Calculations on ScSbSe2Te in R3m with hybrid DFT (HSE06) yield a computed minimum vertical band gap of 1.046 eV.
Calculations on a (100)-oriented surface of tetragonal HfO₂ (12.4 Å film) with DFT-PBEsol yield a surface energy σ of 1.49 J/m^2.
With PET-OMAD-S+D3(BJ) (machine-learned potential), we obtain for orthorhombic AgCuS in #63 (remark: doubtful: it relaxed to a cell whose proportions differ from the given one's by over 8%) an average volume per atom of 16.1 Å^3/atom. In experiments on it, the volume is 18.00 Å³/atom (diffraction).
With DFT-PBE, we obtain for a (100)-oriented surface of tetragonal PtZnAl₄ in #97 (6.1 Å film) a computed band gap E_g of 0.00 eV.